Calculations on orthorhombic chromium monoboride with DFT-PBE yield a spin contribution to the Cr magnetic moment of 0.00 μ_B.
Calculations on Cr2O3 (R-3c) with revPBE+D3 yield a spin contribution to the Cr magnetic moment of 2.22 μ_B. Measurements on it find an ordered moment of 2.48 μB (for Cr, spherical neutron polarimetry).
With rVV10, we obtain for spinel cadmium chromite (Fd-3m) a spin contribution to the Cr magnetic moment of 2.36 μ_B.
Calculations on CrBr3 (R-3) with B3LYP (remark: it relaxed far from the starting structure) yield a spin contribution to the Cr magnetic moment of 2.92 μ_B. In experiments on it, the ordered moment is 2.83 μB (rhombohedral BiI3 type, for Cr, polarized neutron diffraction).